First-principles data

## YPt2Pd (space group P4/mmm)
PBEsol results
cell volume per atom: 16.7 A^3/atom

## Cd2Be2S3Se (space group Amm2), pressure: 7.5 GPa
MACE-MPA-0 (machine-learned potential) results
cell volume per atom: 18.5 A^3/atom

## Ba2LaRuO6 (space group R-3), uniaxially strained by -1% along [0001]
r2SCAN results
remark: not the ground state
cell volume per atom: 15.6 A^3/atom
expt.: unstrained Ba2LaRuO6 (P-1): volume = 15.59 Å³/atom (diffraction)

## CsRbNa2S2 (space group P4mm)
PBEsol results
cell volume per atom: 28.4 A^3/atom

## CuGaCl4 (space group I-4), +1% biaxial strain in the (001) plane
MACE-MPA-0 (machine-learned potential) results
remark: doubtful: it relaxed to a cell whose proportions differ from the given one's by over 8%
cell volume per atom: 29.6 A^3/atom
expt.: unstrained CuGaCl4 (P-42c): volume = 24.90 Å³/atom (288 K, diffraction)

## VNbO5 (space group P4/nmm)
vdW-DF2 results
cell volume per atom: 14.5 A^3/atom

## CrNi5 (space group P-62m)
r2SCAN results
cell volume per atom: 10.9 A^3/atom

## NaLiHfF6 (space group P312)
PET-MAD-S 1.6 (machine-learned potential) results
cell volume per atom: 12.2 A^3/atom

## FeOsRhGe (space group F-43m)
SevenNet-0 (machine-learned potential) results
cell volume per atom: 13.9 A^3/atom

## ScIn2S4 (space group Imma)
SG4 results
cell volume per atom: 22.7 A^3/atom

## Ag2ZnPbTe4 (space group I-42m)
HSE06 results
cell volume per atom: 33.2 A^3/atom

## Y4Hf3ZrSb4 (space group C2/m)
GAM results
cell volume per atom: 25.1 A^3/atom